Computed values

| Compound | Space group | Functional | Shear modulus [GPa] | Young's modulus [GPa] | Poisson ratio | Density [g/cm³] | Hydrostatic bulk modulus [GPa] | Universal anisotropy index | observed |
|---|---|---|---|---|---|---|---|---|---|
| Hf3NiRh2Ga3 | P-62m, No. 189 | r2SCAN meta-GGA | 71.8 | 189 | 0.31 | 11.6 | 166 | 0.83 | - |
| Zn4B6O13 | I-43m, No. 217 | r2SCAN meta-GGA | 95.2 | 247 | 0.30 | 4.27 | 201 | 0.04 | bulk modulus = 196 GPa (from ultrasonic elastic constants) |
| ZrTi2Te | Cmcm, No. 63 | r2SCAN meta-GGA | 31.3 | 86.0 | 0.37 | 6.57 | 114 | 7.8 | - |
| CrPS3 | Pnma, No. 62 | r2SCAN+rVV10 | 19.7 | 48.2 | 0.22 | 3.05 | 22.7 | 2.6 | - |
| AgMgPO4 | I-4, No. 82 | r2SCAN meta-GGA | 19.3 | 53.2 | 0.38 | 3.75 | 74.4 | 0.31 | - |
| Sr6GaN2 | C2/m, No. 12 | r2SCAN+rVV10 | 17.4 | 43.9 | 0.26 | 3.59 | 30.5 | 1.5 | - |
| BaSrMg2 | P4/mmm, No. 123 | r2SCAN meta-GGA | 11.5 | 28.5 | 0.24 | 2.88 | 18.2 | 2.0 | - |
| P | P2/m, No. 10 | r2SCAN+rVV10 | 23.5 | 57.2 | 0.22 | 2.55 | 23.8 | 6.6 | P (A17 orthorhombic, Cmce): bulk modulus = 29.8 GPa (300 K, high-pressure powder XRD in diamond anvil cell); P (plastic crystal phase): shear modulus = 1.8 GPa; P (white (cubic), I-43m): density = 1.82 g/cm³; P (white, I-43m): Young's modulus = 4.61 GPa, Poisson's ratio = 0.335 |
| MnRh3As4 | Pm, No. 6 | r2SCAN meta-GGA | 62.7 | 160 | 0.28 | 8.78 | 117 | 0.24 | - |
| BaSrCa2In2 | P-3m1, No. 164 | r2SCAN meta-GGA | 12.2 | 30.4 | 0.24 | 3.98 | 16.6 | 0.99 | - |
| B11 ZrAg | P4/nmm, No. 129 | r2SCAN meta-GGA | 50.6 | 132 | 0.31 | 8.26 | 115 | 0.85 | - |
| Fe2Al9Si4O24 | C2/m, No. 12 | r2SCAN+U | 117 | 293 | 0.25 | 3.86 | 197 | 0.42 | - |
| Mg3Rh2Ag | P4/mmm, No. 123 | r2SCAN meta-GGA | 53.8 | 137 | 0.28 | 6.81 | 103 | 0.36 | - |
| Zr4InSbN2 | P-6m2 | r2SCAN meta-GGA | 62.8 | 164 | 0.31 | 7.46 | 141 | 0.64 | - |
| YRuF6 | R-3, No. 148 | r2SCAN meta-GGA | 17.0 | 34.1 | 0.00 | 4.12 | 7.4 | 7.5 | - |
| Y6In3O2 | I4/mmm | r2SCAN meta-GGA | 33.1 | 85.9 | 0.30 | 5.58 | 69.9 | 0.58 | - |
| Sc5Pd4Al | P4/mmm | r2SCAN meta-GGA | 42.4 | 113 | 0.33 | 6.18 | 109 | 0.27 | - |
| MgInBi | Pnma, No. 62 | r2SCAN+rVV10 | 8.3 | 23.1 | 0.40 | 6.87 | 35.5 | 7.0 | - |
| AlPO4 | P2_1, No. 4 | r2SCAN meta-GGA | 20.4 | 43.8 | 0.07 | 2.20 | 15.8 | 1.1 | AlPO4 (berlinite, P3121): shear modulus = 33 GPa (single crystal, 298 K, isotropic average); AlPO4 (berlinite, hexagonal, P3121): density = 2.618 g/cm³ (X-ray); AlPO4 (α-quartz type, P3121): Poisson's ratio = 0.09 (298 K, Hill average from single-crystal constants, ultrasonic pulse), bulk modulus = 29.3 GPa (298 K, adiabatic, Hill average from single-crystal constants, ultrasonic pulse) |
| La2FeGaO6 | P2_1/c, No. 14 | r2SCAN+U | 86.3 | 223 | 0.29 | 6.88 | 176 | 0.10 | - |
| ZrTiAs | I4/mmm, No. 139 | r2SCAN meta-GGA | 77.2 | 197 | 0.27 | 6.69 | 145 | 0.57 | - |
| Ba6SbP3 | P2_1/m, No. 11 | r2SCAN+rVV10 | 12.1 | 32.1 | 0.32 | 4.34 | 29.9 | 0.29 | - |
| Mo2Ru3Ga | P4/mmm, No. 123 | r2SCAN meta-GGA | 107 | 284 | 0.33 | 11 | 272 | 1.0 | - |
| Sc4SiCBi | Cmcm | r2SCAN meta-GGA | 52.4 | 131 | 0.25 | 5.01 | 87.0 | 0.90 | - |